Simulation summary

crystal & space group & case & method & remark & result & measured \\
\hline
rock-salt SrTe & - & (110) slab, 7.1 Å film & PBE & - & surface energy σ 0.6 J/m² & - \\
orthorhombic Ir$_{2}$O$_{8}$RuTi & #35 & neutral nitrogen interstitial, 24-atom cell & PBE & - & maximum displacement of a host atom from its unrelaxed position 0.662 angstrom & - \\
monoclinic Pt$_{4}$SSe$_{7}$ & #6 & 2D slab, 1 layer & r2SCAN & doubtful: it includes the strain energy of another functional's geometry & ΔE$_{f}$ -0.4 eV atom⁻¹ & - \\
InSb & - & (110) slab, 4.7 Å film & PBE & - & surface energy σ 0.3 J/m² & - \\
tetragonal Si$_{2}$W & - & (001) slab, 11.7 Å film & WC & - & electronic density of states near the Fermi level (within about 0.2 eV) 0.517 states/eV per atom & - \\
monoclinic CdMgO$_{4}$Zn$_{2}$ & #8 & - & PBE & - & lattice parameter a 12.27 angstrom; unit cell dimension b 3.372 angstrom; lattice parameter c 5.837 angstrom; mass density 5.145 g cm⁻³; average distance from each atom to its closest neighbor 2.020 angstrom; conventional unit cell angle β 117.6 deg & - \\
orthorhombic Si$_{4}$TiZr & #22 & (110) slab, 8.5 Å film & PBEsol & - & work function φ 4.0 eV & - \\
trigonal N$_{2}$NbTa & #164 & (10-10) slab, 7.5 Å film & PBEsol & - & surface energy σ 2.4 J/m² & - \\
rhombohedral Al$_{2}$As$_{5}$Ga$_{2}$In & #160 & - & PBE & doubtful: the gap is so narrow that the bands may be inverted & CBM effective mass 0.03 m_0 & - \\
tetragonal NiRu & #123 & (110) slab, 9.1 Å film & LDA & - & calculated band gap 0.0 eV & - \\
chalcopyrite CuGaS$_{2}$ & #122 & (110) slab, 7.5 Å film & PET-OMat-S (machine-learned potential) & - & surface energy σ 0.4 J/m² & - \\
monoclinic O$_{4}$SiZr & #3 & - & PBE & - & mass density 2.708 g cm⁻³; average distance from each atom to its closest neighbor 1.727 angstrom; lattice parameter a 6.125 angstrom; unit cell dimension b 5.632 angstrom; lattice parameter c 9.775 angstrom; conventional unit cell angle β 90.50 deg & O4SiZr (zircon, I41/amd): density = 4.56 g/cm³ \\
GaSb & - & - & PBEsol & - & modulus of rigidity (Hill average) 30.76 GPa; Young's modulus (Voigt–Reuss–Hill average) 76.90 GPa; C$_{11}$ 80.08 GPa; C$_{12}$ 36.91 GPa; C$_{44}$ 39.00 GPa; Poisson's ratio ν$_{H}$ in the Hill approximation 0.250 & shear modulus = 34.2 GPa (isotropic average of measured elastic constants), Young's modulus = 88 GPa (zincblende, isotropic polycrystal average), C11 = 88.5 GPa (cubic, 298 K), C12 = 40.4 GPa (ZnS type, single crystal, adiabatic), C44 = 43.3 GPa (zincblende, single crystal), Poisson's ratio = 0.31 (zincblende) \\
zinc-blende ZnS & F-43m & - & PBE & - & longitudinal wave velocity of the polycrystalline aggregate 5.259 km/s; transverse sound velocity v$_{t}$ of the polycrystalline aggregate 2.819 km/s; θ$_{D}$ from elastic constants 344.3 K & longitudinal speed of sound = 5.31 km/s (sphalerite), transverse speed of sound = 2.56 km/s (sphalerite, mean value for mineral), Debye temperature = 330 K (cubic) \\
rhombohedral AlGaO$_{3}$ & #161 & (11-20) slab, 7.3 Å film & PBEsol & - & average distance from each atom to its closest neighbor 1.848 angstrom; extent of the slab's atomic coordinates along the surface normal 6.858 angstrom; shortest nearest-neighbor distance 1.758 angstrom & - \\
EuCo2Si2 & I4/mmm & (101) surface, 3.6 Å film & PBE & doubtful & electronic density of states near the Fermi level (within about 0.2 eV) 1.439 states/eV per atom; spin polarisation in the vicinity of the Fermi level 49.49 % & - \\
tetragonal BaTiO3 & P4mm & neutral Ti vacancy, 40-atom cell, from the pure elements & LDA & doubtful: it includes the strain energy of another functional's geometry & formation enthalpy 15.2 eV & - \\
Li2PdH4 & I4/mmm & (101) surface, 3.7 Å film & PBEsol & - & calculated E$_{g}$^dir 2.704 eV & - \\
Hg5Se2Te3 & R3m & - & Stillinger-Weber (force field) & - & modulus of rigidity (Hill average) 15.74 GPa; Young's modulus (Voigt–Reuss–Hill average) 42.36 GPa; C$_{11}$ 68.75 GPa; C$_{12}$ 35.46 GPa; C$_{13}$ 32.74 GPa; C$_{33}$ 71.15 GPa & - \\
monoclinic CdGe$_{2}$O$_{7}$Sn & #5 & - & r2SCAN & - & hole eff. mass (directional harmonic avg.) 2.442 m_0 & - \\
CuAu-I ordered As$_{2}$GaIn & #115 & germanium dopant on an arsenic site, 25% Ge & PBEsol & - & calculated occupied-unoccupied gap 0.000 eV & - \\
monoclinic Se$_{3}$TeTiZr & #6 & - & PBE+D3(BJ) & - & electronic density of states near the Fermi level (within about 0.4 eV) 0.343 states/eV per atom & - \\
Ga$_{2}$In$_{6}$S$_{5}$Se$_{3}$ & - & 2D slab & PBEsol & doubtful & conduction band minimum below the vacuum level 4.4 eV & - \\
trigonal SSeW & #164 & chlorine dopant on a sulfur site, 1 in 8 & optB88-vdW & doubtful & total magnetization of the cell 0.237 Bohr magnetons; largest local magnetic moment (spin contribution) 0.047 Bohr magnetons & - \\
Sc3AlN4 & Pm-3m & - & PET-MAD-S 1.6 (machine-learned potential) & - & mean atomic volume 11 Å³/atom & - \\
rhombohedral Bi$_{2}$Se$_{3}$ & #166 & - & PBE+D3(BJ) & - & lattice parameter a 4.148 angstrom; lattice parameter c 28.30 angstrom; mass density 7.736 g cm⁻³; average distance from each atom to its closest neighbor 2.903 angstrom; average distance between Se and its 3 nearest neighbours 2.930 angstrom & a = 4.15, c = 28.65 Å (Bi2Te3 type), density = 7.5 g/cm³ (hexagonal, 298 K) \\
NbSbSe$_{4}$ & - & lead dopant on an antimony site in a sheet, under +3% of biaxial strain in its plane, 25% Pb & PBE & - & electronic density of states near the Fermi level (within about 0.4 eV) 0.257 states/eV per atom & - \\
orthorhombic CuLi$_{2}$O$_{2}$ & #71 & (010) slab, 3.7 Å film & PBE & doubtful & total magnetic moment per atom 0.2 μB per atom & - \\
tetragonal CHf$_{2}$N & #123 & oxygen dopant on a nitrogen site, 1 in 8 & PBE & - & electronic density of states near the Fermi level (within about 0.4 eV) 0.229 states/eV per atom & - \\
vulcanite CuTe & Pmmn & sheet, 4 layers & LDA (VWN) & - & electronic density of states near the Fermi level (within about 0.2 eV) 0.386 states/eV per atom & - \\
PbHfNP & R3m & sheet, 1 layer & PBE+D3(BJ) & - & electronic density of states near the Fermi level (within about 0.2 eV) 0.353 states/eV per atom & - \\
HfWO4 & P21 & - & PET-OMAD-S (machine-learned potential) & without LO-TO splitting & highest Γ-point phonon frequency 741 cm⁻¹ & - \\